crystal; space group; case; experiment; theory; calculated electronic band gap [eV]
Hf4CN3; I4/mmm, no. 139; at 16 GPa; -; r²SCAN; 0.00
ordered Mo0.5W0.5S2; P-6m2, no. 187; +1% biaxial strain in the (0001) plane; unstrained Mo0.5W0.5S2 (alloy, P63/mmc): band gap = 1.4 eV (photoluminescence at ambient conditions); GW (G₀W₀@PBE); 1.28
ThB6; Pm-3m, no. 221; +1.6% biaxial strain in the (001) plane; unstrained ThB6 (CaB6 type, Pm-3m): band gap = 0 eV (a metal, no gap); PBEsol; 0.00
cubic perovskite LiSrH3; -; -; -; GW (G₀W₀@PBE); 3.52